First-principles data

[PBEsol] trigonal HfCr3Al2C2 (P3m1): electronic density of states near the Fermi level (within about 0.2 eV) = 0.651 states/eV per atom, G_Hill = 126.4 GPa, E_VRH = 306.9 GPa, c11 = 339.8 GPa, c12 = 84.38 GPa, c13 = 110.8 GPa
[LDA] Ti4MoGeSi2 (Imm2): electronic density of states near the Fermi level (within about 0.2 eV) = 0.641 states/eV per atom
[PBEsol] ScRh2NiB (P4/mmm): electronic density of states near the Fermi level (within about 0.2 eV) = 0.055 states/eV per atom
[TM] tetragonal FeCo2Ni (I-4m2), +1.6% (001) biaxial strain: electronic density of states near the Fermi level (within about 0.2 eV) = 0.728 states/eV per atom, average electron speed at the Fermi level = 3.656 10⁵ m/s, near-EF spin polarization = -57.56 %, maximum site-projected spin moment = 2.650 μ_B
[WC] WPd2Pt (I4/mmm): electronic density of states near the Fermi level (within about 0.2 eV) = 0.575 states/eV per atom, average electron speed at the Fermi level = 4.697 10⁵ m/s
[HSE06] Rh2CoBi (I4/mmm) (remark: doubtful: it relaxed to a cell whose proportions differ from the given one's by over 8%): electronic density of states near the Fermi level (within about 0.2 eV) = 0.272 states/eV per atom, near-EF spin polarization = 5.66 %, maximum site-projected spin moment = 2.382 μ_B
[WC] L12 FePd3 (Pm-3m), at 7.5 GPa: electronic density of states near the Fermi level (within about 0.2 eV) = 0.723 states/eV per atom, near-EF spin polarization = -44.24 %, maximum site-projected spin moment = 3.344 μ_B; vs observed: FePd3 (ordered AuCu3 type, Pm-3m) at ambient pressure: ordered moment 2.73 μB (for Fe)
[LDA] 1T-hafnium ditelluride, uniaxial strain ∥ [11-20]: +0.8%: electronic density of states near the Fermi level (within about 0.2 eV) = 0.283 states/eV per atom, average electron speed at the Fermi level = 4.186 10⁵ m/s, strain energy = 0.427 meV atom⁻¹, uniaxial stress σ (positive in tension) = 0.632 GPa
[PBEsol] monoclinic TaWV2C4 (C2/m), lattice fixed to that of ZrWV2C4 (remark: doubtful: the average over energy may be far from the value at the Fermi level itself, and can even change the other way): electronic density of states near the Fermi level (within about 0.2 eV) = 0.449 states/eV per atom
[HSE06] MnAu3Mg (P21/m): electronic density of states near the Fermi level (within about 0.2 eV) = 0.276 states/eV per atom, near-EF spin polarization = -7.76 %, maximum site-projected spin moment = 4.519 μ_B
[PBEsol] tetragonal SrMoPO2 (P4/mmm), at p = 16 GPa: electronic density of states near the Fermi level (within about 0.2 eV) = 0.286 states/eV per atom
[LDA] tetragonal AgCo4 (I4/m): electronic density of states near the Fermi level (within about 0.2 eV) = 0.962 states/eV per atom, near-EF spin polarization = -67.79 %, maximum site-projected spin moment = 1.678 μ_B
[HSE06] SrMoO3 (Imma), +4.5% shear strain between [100] and [001] (remark: doubtful): electronic density of states near the Fermi level (within about 0.2 eV) = 0.333 states/eV per atom
[r2SCAN] tetragonal La2BiAs (P4/mmm), at p = 1.5 GPa: electronic density of states near the Fermi level (within about 0.2 eV) = 0.061 states/eV per atom
[AM05] WAu3 (Pmmn): electronic density of states near the Fermi level (within about 0.2 eV) = 1.084 states/eV per atom
[HISS] tetragonal Nb2MnFeIr2Al2 (P-4m2), +1.5% (001) biaxial strain (remark: doubtful: the cells may be in different spin or electronic states, so their differences needn't come from the stated change): electronic density of states near the Fermi level (within about 0.2 eV) = 0.123 states/eV per atom, near-EF spin polarization = 97.80 %, maximum site-projected spin moment = 1.874 μ_B
[vdW-DF-cx] orthorhombic V5CuC2 (Immm), lattice fixed to that of V5AuC2: electronic density of states near the Fermi level (within about 0.2 eV) = 0.756 states/eV per atom
[HSE06] L12 Pt3Sn (Pm-3m), -1% uniaxial strain along [111]: electronic density of states near the Fermi level (within about 0.2 eV) = 0.218 states/eV per atom, average electron speed at the Fermi level = 3.880 10⁵ m/s, strain energy = 1.240 meV atom⁻¹, uniaxial stress σ (positive in tension) = -2.452 GPa
[LDA] orthorhombic Co2NiCuAl4 (Amm2): electronic density of states near the Fermi level (within about 0.2 eV) = 0.498 states/eV per atom
[r2SCAN+rVV10] Ta3Pd (Pm-3n): electronic density of states near the Fermi level (within about 0.2 eV) = 0.991 states/eV per atom
[SCAN] tetragonal TiRh4Al5 (P4/mmm), -2.25% (001) biaxial strain: electronic density of states near the Fermi level (within about 0.2 eV) = 0.274 states/eV per atom
[LDA] tetragonal CoPtPdSi3 (P4mm), at p = 10 GPa: electronic density of states near the Fermi level (within about 0.2 eV) = 0.484 states/eV per atom
[SG4] tetragonal Co2TaSi2 (I4/mmm), -2.4% (100) biaxial strain: electronic density of states near the Fermi level (within about 0.2 eV) = 0.504 states/eV per atom, strain energy = 18.97 meV atom⁻¹, mean in-plane stress σ∥ (positive = tensile) = -10.38 GPa
[r2SCAN] Ti3Cu2In3 (P-62m), +0.8% biaxial strain in the (0001) plane: electronic density of states near the Fermi level (within about 0.2 eV) = 0.610 states/eV per atom, near-EF spin polarization = -59.74 %, maximum site-projected spin moment = 0.276 μ_B